When MnPt2Se6 (C2/m, No. 12) is calculated with r²SCAN, the bulk modulus is 27 GPa.

We ran r²SCAN on Sr3N2 (Ia-3, No. 206) and found that its bulk modulus is 55 GPa.

We ran r²SCAN+U on Fe9O10 (P-1, No. 2) and found that its bulk modulus is 160 GPa.

When CaMg3Si4O12 (C2) is calculated with r²SCAN, the bulk modulus is 104 GPa.

When KLi2BO3 (Pnma) is calculated with r²SCAN, the bulk modulus is 52 GPa.

When LaO(O2) (Cmcm) is calculated with r²SCAN+rVV10, the bulk modulus is 105 GPa.

We ran r²SCAN on Ba2VO4 (P21/c, No. 14) and found that its bulk modulus is 69 GPa.

When BaAl(BO3)F2 (P-62c, No. 190) is calculated with r²SCAN, the bulk modulus is 79 GPa.

We ran r²SCAN on cubic SrVO3 and found that its bulk modulus is 198 GPa.

In experiments on AgGaTe2 (I-42d), the bulk modulus is 41.2 GPa (by x-ray diffraction under pressure, on a powder). We ran GGA-PBEsol on AgGaTe2 (I-42d) and found that its bulk modulus is 49 GPa.

When CaV3O6 (P21/c, No. 14) is calculated with r²SCAN+U, the bulk modulus is 169 GPa.

When SrAlSiN3 (P21, No. 4) is calculated with r²SCAN, the bulk modulus is 172 GPa.

We ran r²SCAN on TlAsO2 (Pbcm) and found that its bulk modulus is 19 GPa.

When TiNb2C3 (P-3m1) is calculated with r²SCAN, the bulk modulus is 295 GPa.

When NiV2Te2O10 (P-1) is calculated with r²SCAN+U, the bulk modulus is 68 GPa.

We ran r²SCAN on CuIn3P2Te2 (P-4m2, No. 115) and found that its bulk modulus is 58 GPa.

When AgSbTe (Pnma) is calculated with r²SCAN+rVV10, the bulk modulus is 41 GPa.

We ran r²SCAN on Na2CN2 (C2/m, No. 12) and found that its bulk modulus is 48 GPa.

When LaRu2Ge2 (I4/mmm, No. 139) is calculated with r²SCAN, the bulk modulus is 124 GPa.

When Cu2CoO4 (Fd-3m, No. 227) is calculated with r²SCAN, the bulk modulus is 193 GPa.

When CePdPtGe2 (P4/nmm, No. 129) is calculated with r²SCAN, the bulk modulus is 126 GPa.

When Pt2Si (I4/mmm) is calculated with r²SCAN, the bulk modulus is 228 GPa.

When MoMnP (Pnma) is calculated with r²SCAN, the bulk modulus is 200 GPa.

When GaTh5Se4 (I4/m) is calculated with r²SCAN, the bulk modulus is 97 GPa.

When BaZnO2 (P3121, No. 152) is calculated with r²SCAN+rVV10, the bulk modulus is 96 GPa.

When GaN (Fm-3m) is measured, the bulk modulus is 208 GPa (rock salt, high-pressure phase, bulk sample, high-pressure X-ray diffraction). When B1 GaN is calculated with r²SCAN, the bulk modulus is 244 GPa.

We ran r²SCAN on Ti6PtZn (Pm-3, No. 200) and found that its bulk modulus is 138 GPa.

When Ba4OF6 (P-42m, No. 111) is calculated with r²SCAN, the bulk modulus is 53 GPa.

We ran r²SCAN on orthorhombic YNiO3 and found that its bulk modulus is 198 GPa.

When AgZnInTe3 (C222, No. 21) is calculated with r²SCAN, the bulk modulus is 45 GPa.

When Mn3Al5 (I4/mmm, No. 139) is calculated with r²SCAN, the bulk modulus is 98 GPa.

When CeThN2 (R-3m) is calculated with r²SCAN, the bulk modulus is 138 GPa.